{"formula": "KYS₂", "sg": "R-3m", "case": "(11-20) face, 4.1 Å film", "xc": "DFT-HSE06", "valence band maximum below the vacuum level [eV]": 6.00}
{"formula": "HfSnO₄", "sg": "Cmmm", "case": "(1 0 0) face, 13.4 Å film", "xc": "DFT-PBEsol", "valence band maximum below the vacuum level [eV]": 7.50}
{"formula": "h-MgO", "case": "(11-20) face, 5.2 Å film", "xc": "PBE+D4", "valence band maximum below the vacuum level [eV]": 5.14, "expt.": "MgO (Fm-3m): ionisation energy = 6.7 eV (MIES)"}
{"formula": "2H-SiC", "sg": "P63mc", "case": "(10-10) surface, 10.7 Å film, hydrogen-capped", "xc": "DFT-r2SCAN", "valence band maximum below the vacuum level [eV]": 5.16}
{"formula": "BaHfS₃", "sg": "P3m1", "case": "(11-20) face, 8.9 Å film", "xc": "DFT-PBEsol", "valence band maximum below the vacuum level [eV]": 4.30}
{"formula": "GeSb₂Se₂Te₂", "sg": "R3m", "case": "sheet, 1 layer", "xc": "rev-vdW-DF2", "remark": "doubtful", "valence band maximum below the vacuum level [eV]": 4.80}
{"formula": "Zn₃CdCl₈", "sg": "R-3m", "case": "sheet, 2 layers", "xc": "DFT (LDA)", "valence band maximum below the vacuum level [eV]": 7.92}
{"formula": "HfSiO4", "sg": "F-43m", "case": "(110) surface, 8.7 Å film", "xc": "DFT-PBEsol", "valence band maximum below the vacuum level [eV]": 5.89}
{"formula": "InScZnO4", "sg": "R3m", "case": "(11-20) surface, 8.5 Å film", "xc": "DFT-PBEsol", "valence band maximum below the vacuum level [eV]": 5.39}
{"formula": "WS₂", "case": "sheet", "xc": "DFT-r2SCAN", "valence band maximum below the vacuum level [eV]": 5.92}
{"formula": "LiSbO₂", "sg": "P4mm", "case": "sheet, 1 layer", "xc": "DFT (LDA)", "remark": "doubtful", "valence band maximum below the vacuum level [eV]": 5.00}
{"formula": "ZrS₂", "sg": "Pca2₁", "case": "(1 0 0) face, 12.8 Å film", "xc": "DFT-HSE06", "valence band maximum below the vacuum level [eV]": 4.72, "expt.": "ZrS2 (P-3m1): ionisation energy = 6.9 eV (single crystal, (001) face, photoemission threshold)"}
{"formula": "HCdOCl", "sg": "P63mc", "case": "(11-20) surface, 3.7 Å film", "xc": "DFT-PBEsol", "valence band maximum below the vacuum level [eV]": 7.56}
{"formula": "α-quartz GeO₂", "case": "(0001) face, 11.4 Å film", "xc": "DFT-r2SCAN", "valence band maximum below the vacuum level [eV]": 8.71}
{"formula": "Hf3ZrSe8", "sg": "C2/m", "case": "sheet, 1 layer", "xc": "PBE+D3(BJ)", "valence band maximum below the vacuum level [eV]": 5.47}
{"formula": "Li₂SnF₆", "sg": "P-31m", "case": "(10-10) face, 8.7 Å film", "xc": "DFT-PBEsol", "valence band maximum below the vacuum level [eV]": 8.81}
{"formula": "Cd₂ZnS₂Se", "sg": "P3m1", "case": "(11-20) face, 4.1 Å film", "xc": "DFT-PBE", "valence band maximum below the vacuum level [eV]": 5.97}
{"formula": "β-PbO", "sg": "Pbcm", "case": "sheet, 3 layers", "xc": "r2SCAN+rVV10", "valence band maximum below the vacuum level [eV]": 5.00}
{"formula": "In₃AlAs₄", "sg": "Cm", "case": "(0 1 0) face, 6.3 Å film", "xc": "HSE06@PBE", "valence band maximum below the vacuum level [eV]": 5.35}
{"formula": "HfZrS6", "case": "sheet", "xc": "HSE03", "valence band maximum below the vacuum level [eV]": 6.39}
{"formula": "LuScSbBi", "case": "(11-20) film, about 9 Å thick, with P for the outermost Bi", "xc": "HSEsol", "valence band maximum below the vacuum level [eV]": 4.42}
{"formula": "SnPt₂S₂Te₄", "case": "sheet", "xc": "DFT-HSE06", "valence band maximum below the vacuum level [eV]": 5.73}
{"formula": "InAlPAs", "sg": "R3m", "case": "(11-20) surface, 10.3 Å film", "xc": "revPBE", "valence band maximum below the vacuum level [eV]": 5.10}
{"formula": "In₂GaAl₂As₅", "sg": "Cm", "case": "(0 1 0) face, 8.3 Å film", "xc": "HSE06@PBE", "valence band maximum below the vacuum level [eV]": 5.50}
{"formula": "In2AlSb2As", "sg": "P3m1", "case": "(11-20) surface, 4.4 Å film", "xc": "HSE03", "valence band maximum below the vacuum level [eV]": 5.32}
{"formula": "bct C", "sg": "I4/mmm", "case": "(101) surface, 6.5 Å film, hydrogen-capped", "xc": "DFT-HSE06", "valence band maximum below the vacuum level [eV]": 3.91}
{"formula": "Ga₄TeSeS₂", "sg": "Cm", "case": "sheet, 1 layer", "xc": "HSE06@PBE", "remark": "doubtful", "valence band maximum below the vacuum level [eV]": 5.95}
{"formula": "WSeTe", "case": "sheet", "xc": "HSE06@PBE", "remark": "doubtful", "valence band maximum below the vacuum level [eV]": 5.45}
{"formula": "WMoS₂Se₂", "sg": "Pm", "case": "sheet, 1 layer", "xc": "r2SCAN+rVV10", "remark": "doubtful", "valence band maximum below the vacuum level [eV]": 6.13}
{"formula": "Ta2Nb3N5", "sg": "C2", "case": "(100) surface, 5.2 Å film", "xc": "TPSS", "valence band maximum below the vacuum level [eV]": 3.24}
{"formula": "Sn3SiS8", "case": "sheet", "xc": "DFT-PBEsol", "valence band maximum below the vacuum level [eV]": 6.55}
{"formula": "Ca₂SnO₄", "sg": "Pbam", "case": "(0 1 0) face, 9.7 Å film", "xc": "DFT-PBE", "valence band maximum below the vacuum level [eV]": 5.10}